Simulation summary

DFT-r2SCAN predicts that V4Cr3Ir (#123) has a sizes of spin moments (with spin-orbit coupling, V) of 1.04 μB, a sizes of spin moments (with spin-orbit coupling, Ir) of 0.23 μB and a net spin moment (with spin-orbit coupling) of 0.69 μB per formula unit.
r2SCAN+rVV10 predicts that Cs4U3NpS12 (#229) has a net magnetic moment of 0.05 μB/atom.
DFT-r2SCAN predicts that Sr3Ta2O8 (#15) has a hole mass (at 4° from [101]) of 3.4 m_e and a hole mass (at 2° from [10−1]) of 19 m_e.
r2SCAN+U predicts that BaAmVO4 (#107) has a net magnetic moment of 1.14 μB/atom.
DFT-r2SCAN predicts that Hf2AlSn3 (#38) has a plasma frequency of 3.44 eV, a rms Fermi velocity of 5.82 ×10⁵ m/s, a resistivity times mean free path of 26.9 ×10⁻¹⁶ Ω m², a lowest plasma frequency of 2.74 eV, a highest plasma frequency of 4.49 eV and a resistivity times mean free path along best axis of 17.5 ×10⁻¹⁶ Ω m².
DFT-r2SCAN predicts that Yb2Zn17 (#166) has an absorption of a small sphere in water (400 to 700 nm) of 9.9 μm²/μm³ and an absorption of a small sphere in water (700 to 1350 nm) of 3.9 μm²/μm³.
DFT-r2SCAN predicts that MgV2Ir3 (#123) has a shear modulus of 116 GPa, a Young's modulus of 294 GPa, a Poisson ratio of 0.27, a density of 13.7 g/cm³, a hydrostatic bulk modulus of 213 GPa and a universal anisotropy index of 0.51.
DFT-r2SCAN predicts that Pt5Zn4Al (P4/mmm) has a mean Bader basin volume (Pt) of 19.3 Å³, a mean Bader basin volume (Zn) of 10.3 Å³ and a mean Bader basin volume (Al) of 4.5 Å³.
r2SCAN+rVV10 predicts that Tl2MnHf2Se6 (C2/m) has an electron mass (along a) of 0.39 m_e, an electron mass (along b) of 1.7 m_e and an electron mass (normal to the ab plane) of 2.3 m_e.
DFT-r2SCAN gives Zr4As3P (R-3m) an interband ε2 (3 eV) of 12 and an interband ε2 (5 eV) of 11.
r2SCAN + SOC gives LiTi2(AsO4)3 (#167) a valence spin splitting of 0.00 meV, a valence spin splitting coefficient α of 0.00 eV Å, a conduction spin splitting of 0.00 meV and a conduction spin splitting coefficient α of 0.00 eV Å.
DFT-r2SCAN gives ScCuSi2 (#63) a mean interband ε2 from 800 to 2500 nm of 45.
r2SCAN+rVV10 gives Tl5GaCl6 (#12) a mean Bader basin volume (Tl) of 31.8 Å³, a mean Bader basin volume (Ga) of 24.2 Å³ and a mean Bader basin volume (Cl) of 31.8 Å³.
r2SCAN shifted to the HSE06 gap predicts that K2LuIO6 (#225) has a refractive index at long wavelengths of 1.84, an electronic permittivity of 3.39, a refractive index at 589 nm of 1.87, a Abbe number of 43, an onset of direct absorption at 1 per μm of 4.92 eV and a theoretical onset above band gap of 0.91 eV.
DFT-HSE06 gives SrTaO2N (#9) a theoretical least direct gap of 2.33 eV, a theoretical band gap with spin-orbit coupling of 2.27 eV and a theoretical least direct gap with spin-orbit coupling of 2.27 eV. Experiment gives SrTaO2N (I4/mcm) an optical gap of 2.1 eV (powder, diffuse reflectance onset). Experiment gives SrTaO2N (tetragonal perovskite, I4/mcm) a band gap of 2.1 eV (powder, diffuse reflectance).
DFT-r2SCAN gives Pd4SnAs (#62) a states at the Fermi level per eV per atom of its element (Pd 4d) of 0.18, a states at the Fermi level per eV per atom of its element (Sn 5s) of 0.059, a states at the Fermi level per eV per atom of its element (Sn 5p) of 0.30, a states at the Fermi level per eV per atom of its element (As 4s) of 0.080 and a states at the Fermi level per eV per atom of its element (As 4p) of 0.35.
DFT-r2SCAN gives BaAgAl (#14) a reflectance (450 nm) of 44 %, a reflectance (550 nm) of 55 %, a reflectance (633 nm) of 55 % and a reflectance (650 nm) of 55 %.
DFT-r2SCAN predicts that Pd2OF3 (#6) has an elastic constant (C11) of 101 GPa, an elastic constant (C12) of 75.8 GPa, an elastic constant (C13) of 80.6 GPa, an elastic constant (C22) of 144 GPa, an elastic constant (C23) of 86.9 GPa and an elastic constant (C33) of 107 GPa.
DFT-r2SCAN predicts that BaMnAl4 (#51) (remark: metallic, and in good metals electrons carry most of the heat) has a bulk over shear modulus of 1.29, a longitudinal sound speed of 5.07 km/s, a transverse sound speed of 3.13 km/s, a mean sound speed of 3.45 km/s, a Debye temperature of 369 K and a minimum lattice thermal conductivity of 0.81 W/(m K).
DFT-r2SCAN gives CrRuZn (#107) a mean Bader charge (Cr) of 0.75 e, a mean Bader charge (Ru) of -0.76 e and a mean Bader charge (Zn) of 0.00 e.
DFT-HSE06 predicts that (NH4)2S2O8 (P21/c) has a theoretical least direct gap of 6.32 eV and a theoretical band gap with spin-orbit coupling of 6.30 eV.
DFT-r2SCAN gives AuRu(PO4)2 (#2) a largest spin moment within a sphere of 1.14 μB.
DFT-r2SCAN gives La2MoO4(SeO3)2 (#2) an energy above hull of 0.0 meV/atom, a cohesive energy of 5.44 eV/atom and a density of 5.01 g/cm³.
r2SCAN+U predicts that AcCoRhO6 (#149) has an electron mass (in the ab plane) of 3.4 m_e.